Hf2Al (I4/mcm) by PBEsol → lowest optical phonon at the zone centre (negative if imaginary) 74.12 cm⁻¹
Cd4SSe2Te (P3m1) by PET-OMat-S (machine-learned potential) → bulk modulus 43 GPa
MnNi4 (Immm) by MACE-MPA-0 (machine-learned potential) → bulk modulus 166 GPa
HfPdAgAl (F-43m) by MS-PBEl → volume 16.8 Å³/atom
Cs2NiF5 (P4/mmm), -2.4% uniaxial strain along [001] by r²SCAN+rVV10 → net magnetic moment 0.00 μB/atom
La2GaFeO6 (R-3) by r2SCAN (remark: not the ground state) → largest spin moment on one atom 4.034 μB
SrSbBiO6 (P312) by r2SCAN → volume 15.3 Å³/atom
CsRb2KAu2Bi2 (Pm) by mBEEF → hole mass (harmonic mean over directions) 2.074 m_e, energy of mixing from CsK3Au2Bi2 and CsRb3Au2Bi2 in the Pm structure -0.369 meV/atom
PtAg3 (Pm-3m), +2% biaxial strain in the (111) plane by HSE12s → volume 17.3 Å³/atom
Nb4TiMo3 (P4/mmm) by PBEsol → bulk modulus 202 GPa
Pt4Pd (R-3m) by PET-OMAD-S (machine-learned potential) → volume 14.9 Å³/atom
LaYV2O8 (I-4m2) by SOGGA11-X → energy of mixing from LaVO4 and YVO4 in the I41/amd structure 20.07 meV/atom
Ca4SbTe2Cl (I4/mmm) by PET-MAD-S 1.6 (machine-learned potential) → elastic constant C44 20.38 GPa, highest zone-centre vibration of the computed cell 190.5 cm⁻¹, Poisson's ratio (Hill average) 0.210, longitudinal speed of sound in a polycrystal 4.233 km/s, transverse speed of sound in a polycrystal 2.565 km/s, elastic Debye temperature 267.7 K
zinc aluminum selenide (ZnAl2Se4) (I-42m) by r2SCAN → volume 24.0 Å³/atom; vs experimental value: ZnAl2Se4 (I-4): volume 23.58 Å³/atom (diffraction)
LiAg2NbSe4 (P-42m) by LDA → mean electron effective mass 1.02 m_e
CsOsF6 (R-3) by LDA → volume 14.7 Å³/atom
AuPd2Zn (P4/mmm) by r2SCAN → volume 15.2 Å³/atom
TiSi3C4 (Pmm2), +1% equibiaxial strain in (001), other strain components zero by DD-r²SCANH → calculated smallest direct gap 2.425 eV
LaPdAs (F-43m), on the lattice of LaPdSb by HSE06 → mean distance to the nearest neighbour 2.949 Å, mean distance from the As site to its 4 nearest neighbours 2.949 Å
tetragonal monostrontium ruthenate (I4/mcm), +1% equibiaxial strain in (110), other strain components zero by r2SCAN → lowest optical phonon at the zone centre (negative if imaginary) -80.78 cm⁻¹
Sr2Au3Ga (Pmm2) by PET-OMat-S (machine-learned potential) → formation energy -0.73 eV/atom
CaLaPdAg (Amm2) by PBEsol+SOC (remark: doubtful: it includes the strain energy of another functional's geometry) → formation energy -0.50 eV/atom
Ca2SeF2 (I4/mmm) by HLE17 → hole mass (harmonic mean over directions) 0.841 m_e
KLi2Sb (Fm-3m) by PBEsol → hole mass (harmonic mean over directions) 0.228 m_e, shear modulus (Hill average) 15.86 GPa, Young's modulus (Hill average) 39.67 GPa, elastic constant C11 58.94 GPa, elastic constant C12 10.25 GPa
Hg2SnPbAs4 (I-42m), in the unit cell of Hg2SnGeAs4 by HSE06 → density of states within about 0.2 eV of the Fermi level 0.050 states/eV per atom
AuPd5As (P4/mmm) by r2SCAN → density 11.95 g/cm³, mean distance to the nearest neighbour 2.580 Å, lattice constant a 3.994 Å, lattice constant c 7.003 Å, mean distance from the Au site to its 12 nearest neighbours 2.838 Å
K2Li2SeTe (P4mm) by PET-MAD-S 1.6 (machine-learned potential) → formation energy -1.34 eV/atom
MgZn3Si4As8 (P1) by PET-OMat-S (machine-learned potential) (remark: without LO-TO splitting) → highest zone-center phonon frequency 396 cm-1
YTi2Rh3 (P4/mmm) by SCAN → volume 16.3 Å³/atom
PbZnSnTe3 (Imm2) by PBEsol → density 7.395 g/cm³, mean distance to the nearest neighbour 2.953 Å, lattice constant a 4.286 Å, lattice constant b 6.241 Å, lattice constant c 13.00 Å, mean distance from the Zn site to its 6 nearest neighbours 2.940 Å
K4AuICl2 (P2/m) by r2SCAN → mean distance from K to its 6 nearest neighbours 3.300 Å
MgCd2ZnSO3 (Pm) by PBEsol → longitudinal speed of sound in a polycrystal 4.985 km/s, transverse speed of sound in a polycrystal 2.154 km/s, elastic Debye temperature 290.1 K